Computed values

Formula	Space group	Functional	Result	experiment
HfZr2TiMo2O12	P1	SevenNet-l3i5 (machine-learned potential)	Voigt–Reuss–Hill shear modulus 62.39 GPa; VRH-averaged elastic modulus E 166.3 GPa; maximum zone-centre vibrational frequency of the computational cell 710.6 cm⁻¹; mixing energy relative to ZrTiMoO6 and HfZrMoO6 in the Cm structure -2.160 meV per atom; Poisson's ratio (Voigt–Reuss–Hill average) 0.332; longitudinal wave speed cL in a polycrystal 6.223 km s⁻¹	-
titanium monosilicide (TiSi)	C2/c	SevenNet-0 (machine-learned potential)	Voigt–Reuss–Hill shear modulus 63.88 GPa; VRH-averaged elastic modulus E 166.1 GPa; Poisson's ratio (Voigt–Reuss–Hill average) 0.300; longitudinal wave speed cL in a polycrystal 7.243 km s⁻¹; polycrystalline transverse sound velocity 3.871 km s⁻¹; θD from the mean sound velocity 524.4 K	TiSi (Pnma): Young's modulus 264 GPa (polycrystal, nanoindentation at 50 mN)
In2Se5	I4/m	PET-MAD-S 1.6 (machine-learned potential)	Voigt–Reuss–Hill shear modulus 15.00 GPa; VRH-averaged elastic modulus E 36.25 GPa; elastic stiffness constant C11 44.37 GPa; elastic stiffness constant C12 -3.93 GPa; elastic stiffness constant C13 11.73 GPa; elastic stiffness constant C33 72.63 GPa	-
Al3InP2Sb2	Cm	PET-MAD-S 1.6 (machine-learned potential)	Voigt–Reuss–Hill shear modulus 30.23 GPa; VRH-averaged elastic modulus E 77.60 GPa; maximum zone-centre vibrational frequency of the computational cell 409.9 cm⁻¹; Poisson's ratio (Voigt–Reuss–Hill average) 0.283; Vickers hardness predicted by an empirical model 4.565 GPa; longitudinal wave speed cL in a polycrystal 5.005 km s⁻¹	-
SSe4TeZn6	C222	Stillinger-Weber (force field)	Voigt–Reuss–Hill shear modulus 31.09 GPa; VRH-averaged elastic modulus E 81.39 GPa; maximum zone-centre vibrational frequency of the computational cell 415.1 cm⁻¹; mixing energy relative to Zn3Se2Te and Zn3Se2S in the I-4m2 structure 5.149 meV per atom; Poisson's ratio (Voigt–Reuss–Hill average) 0.309; longitudinal wave speed cL in a polycrystal 4.671 km s⁻¹	-
Sc3Cu2Ga9	Immm	PET-OMAD-S (machine-learned potential)	Voigt–Reuss–Hill shear modulus 44.01 GPa; VRH-averaged elastic modulus E 113.0 GPa; Poisson's ratio (Voigt–Reuss–Hill average) 0.284	-
AsIn2N8PZn4	Pm	PBEsol	Voigt–Reuss–Hill shear modulus 79.74 GPa; VRH-averaged elastic modulus E 206.4 GPa; maximum zone-centre vibrational frequency of the computational cell 861.2 cm⁻¹; mixing energy relative to Zn2InPN4 and Zn2InAsN4 in the Pmn21 structure 4.449 meV per atom; Poisson's ratio (Voigt–Reuss–Hill average) 0.294; longitudinal wave speed cL in a polycrystal 6.650 km s⁻¹	-
Co3NiSn6Y	Cm	MACE-MPA-0 (machine-learned potential)	Voigt–Reuss–Hill shear modulus 43.71 GPa; VRH-averaged elastic modulus E 113.8 GPa; maximum zone-centre vibrational frequency of the computational cell 234.2 cm⁻¹; mixing energy relative to YCo4Sn6 and YNi4Sn6 in the I-42m structure -4.153 meV per atom; Poisson's ratio (Voigt–Reuss–Hill average) 0.302; longitudinal wave speed cL in a polycrystal 4.347 km s⁻¹	-
RaS4Sr3	Cmmm	GAM	Voigt–Reuss–Hill shear modulus 28.42 GPa; VRH-averaged elastic modulus E 70.13 GPa; Poisson's ratio (Voigt–Reuss–Hill average) 0.234	-
Bi4CdK4Sr3	I-42m	PET-OMAD-S (machine-learned potential)	Voigt–Reuss–Hill shear modulus 6.45 GPa; VRH-averaged elastic modulus E 16.74 GPa; maximum zone-centre vibrational frequency of the computational cell 146.6 cm⁻¹; mixing energy relative to KSrBi and KCdBi in the P4/nmm structure 1.546 meV per atom; Poisson's ratio (Voigt–Reuss–Hill average) 0.296; longitudinal wave speed cL in a polycrystal 2.218 km s⁻¹	-
Ba4S3O	P-43m	PBEsol	Voigt–Reuss–Hill shear modulus 4.29 GPa; VRH-averaged elastic modulus E 12.38 GPa; maximum zone-centre vibrational frequency of the computational cell 282.2 cm⁻¹; mixing energy relative to BaO and BaS in the F-43m structure 24.82 meV per atom; Poisson's ratio (Voigt–Reuss–Hill average) 0.441; longitudinal wave speed cL in a polycrystal 3.308 km s⁻¹	-
La3Ga2Ge4	C2/m	PET-MAD-S 1.6 (machine-learned potential)	Voigt–Reuss–Hill shear modulus 29.59 GPa; VRH-averaged elastic modulus E 75.68 GPa; Poisson's ratio (Voigt–Reuss–Hill average) 0.279; longitudinal wave speed cL in a polycrystal 3.833 km s⁻¹; polycrystalline transverse sound velocity 2.123 km s⁻¹; θD from the mean sound velocity 244.8 K	-
Bi8Pd3Pt	R-3	PET-OMAD-S (machine-learned potential)	Voigt–Reuss–Hill shear modulus 18.40 GPa; VRH-averaged elastic modulus E 51.29 GPa; elastic stiffness constant C11 104.4 GPa; elastic stiffness constant C12 69.05 GPa; elastic stiffness constant C13 66.94 GPa; elastic stiffness constant C33 106.3 GPa	-
FePdSi2Y	I-4m2	SevenNet-l3i5 (machine-learned potential)	Voigt–Reuss–Hill shear modulus 51.94 GPa; VRH-averaged elastic modulus E 137.2 GPa; elastic stiffness constant C11 186.5 GPa; elastic stiffness constant C12 86.21 GPa; elastic stiffness constant C13 103.4 GPa; elastic stiffness constant C33 193.4 GPa	-
AlCd2Mg3Sc2	Immm	PET-OMAD-S (machine-learned potential)	Voigt–Reuss–Hill shear modulus 28.98 GPa; VRH-averaged elastic modulus E 74.32 GPa; maximum zone-centre vibrational frequency of the computational cell 258.6 cm⁻¹; Poisson's ratio (Voigt–Reuss–Hill average) 0.282; longitudinal wave speed cL in a polycrystal 4.760 km s⁻¹; polycrystalline transverse sound velocity 2.621 km s⁻¹	-
Ba2In2P4Sr	C2/m	MACE-MPA-0+D3(BJ) (machine-learned potential)	Voigt–Reuss–Hill shear modulus 23.18 GPa; VRH-averaged elastic modulus E 59.66 GPa; maximum zone-centre vibrational frequency of the computational cell 298.0 cm⁻¹; Poisson's ratio (Voigt–Reuss–Hill average) 0.287; longitudinal wave speed cL in a polycrystal 4.028 km s⁻¹; polycrystalline transverse sound velocity 2.201 km s⁻¹	-
Mn4NbTi3	Pmmm	PBEsol	Voigt–Reuss–Hill shear modulus 82.37 GPa; VRH-averaged elastic modulus E 218.5 GPa; Poisson's ratio (Voigt–Reuss–Hill average) 0.326	-
AgZnGaS3	Cm	PBEsol	Voigt–Reuss–Hill shear modulus 26.27 GPa; VRH-averaged elastic modulus E 70.45 GPa; Poisson's ratio (Voigt–Reuss–Hill average) 0.341; longitudinal wave speed cL in a polycrystal 4.861 km s⁻¹; polycrystalline transverse sound velocity 2.388 km s⁻¹	-
BrI2La	Cmcm	MACE-MPA-0+D3(BJ) (machine-learned potential)	Voigt–Reuss–Hill shear modulus 6.95 GPa; VRH-averaged elastic modulus E 18.03 GPa; Poisson's ratio (Voigt–Reuss–Hill average) 0.297	-
ZnHgGe2P3As	P1	PBEsol	Voigt–Reuss–Hill shear modulus 41.10 GPa; VRH-averaged elastic modulus E 104.4 GPa; maximum zone-centre vibrational frequency of the computational cell 379.5 cm⁻¹; mixing energy relative to Hg2Ge2P3As and Zn2Ge2P3As in the C2 structure 6.700 meV per atom; Poisson's ratio (Voigt–Reuss–Hill average) 0.270; longitudinal wave speed cL in a polycrystal 4.849 km s⁻¹	-
LiBaBiICl5	P1	PBEsol	Voigt–Reuss–Hill shear modulus 8.06 GPa; VRH-averaged elastic modulus E 21.66 GPa; maximum zone-centre vibrational frequency of the computational cell 261.8 cm⁻¹; mixing energy relative to LiBaBiCl6 and LiBaBiI6 in the P312 structure -4.196 meV per atom; Poisson's ratio (Voigt–Reuss–Hill average) 0.344; longitudinal wave speed cL in a polycrystal 2.924 km s⁻¹	-
CaS2	Immm	r²SCAN	Voigt–Reuss–Hill shear modulus 15.18 GPa; VRH-averaged elastic modulus E 41.32 GPa; Poisson's ratio (Voigt–Reuss–Hill average) 0.361; longitudinal wave speed cL in a polycrystal 5.325 km s⁻¹; polycrystalline transverse sound velocity 2.487 km s⁻¹; θD from the mean sound velocity 291.1 K	-
Mg5O6Sr	C2/m	SevenNet-l3i5+D3(BJ) (machine-learned potential)	Voigt–Reuss–Hill shear modulus 83.37 GPa; VRH-averaged elastic modulus E 206.0 GPa; maximum zone-centre vibrational frequency of the computational cell 588.5 cm⁻¹; Poisson's ratio (Voigt–Reuss–Hill average) 0.235; longitudinal wave speed cL in a polycrystal 7.813 km s⁻¹; polycrystalline transverse sound velocity 4.598 km s⁻¹	-
Cu4In4TeSe3S4	P1	PET-OMat-S+D3(BJ) (machine-learned potential)	Voigt–Reuss–Hill shear modulus 21.04 GPa; VRH-averaged elastic modulus E 56.58 GPa; maximum zone-centre vibrational frequency of the computational cell 321.9 cm⁻¹; mixing energy relative to CuInSeS and CuInTeS in the P1 structure 9.196 meV per atom; Poisson's ratio (Voigt–Reuss–Hill average) 0.345; longitudinal wave speed cL in a polycrystal 4.046 km s⁻¹	-